First-principles data

Formula  Symmetry  Case  experiment  Functional  Remark  Highest-frequency Γ mode without LO–TO splitting [cm-1]
triclinic C$_{10}$H$_8$Cl$_2$F$_2$N$_2$Pt  P$\bar{1}$  at 1 GPa  -  r2SCAN+D3(BJ)  without LO-TO splitting  3245
TiNi3SiGe  P-6m2  -  -  PET-OMat-S (machine-learned potential)  without LO-TO splitting  420
Hg2CdTe3  P-3m1  -  -  HISS  without LO-TO splitting  112
tetragonal ScTaN$_2$O  P4mm  -  -  BEEF-vdW  without LO-TO splitting  741
trigonal Fr$_2$TiH$_6$  P$\bar{3}$m1  -  -  DFT-PBEsol  without LO-TO splitting  1520
orthorhombic Ti$_3$Co$_3$IrAl  C222$_1$  -  -  PET-OMat-S (machine-learned potential)  without LO-TO splitting  376
orthorhombic TiCuNi$_3$Al  Amm2  -  -  EAM (force field)  doubtful: it relaxed to a cell whose proportions differ from the given one's by over 8%; without LO-TO splitting  310
cubic TiWCo$_6$  Fm$\bar{3}$m  -  -  PET-OMat-S (machine-learned potential)  without LO-TO splitting  291
Ce2MnIr4As3  P-4m2  -  -  MACE-MPA-0 (machine-learned potential)  not the ground state; without LO-TO splitting  255
rhombohedral Mo$_2$SnC  R3m  -  -  PET-OMAD-S (machine-learned potential)  without LO-TO splitting  615
AlB2  P6/mmm  on the lattice of MgB2  unstrained AlB2 (hexagonal AlB2-type, P6/mmm): highest zone-centre phonon = 980 cm⁻¹ (Raman scattering)  MACE-MPA-0 (machine-learned potential)  without LO-TO splitting  622
triclinic Au$_2$Mo$_2$O$_7$  P$\bar{1}$  -  -  PBE0-1/3  without LO-TO splitting  1098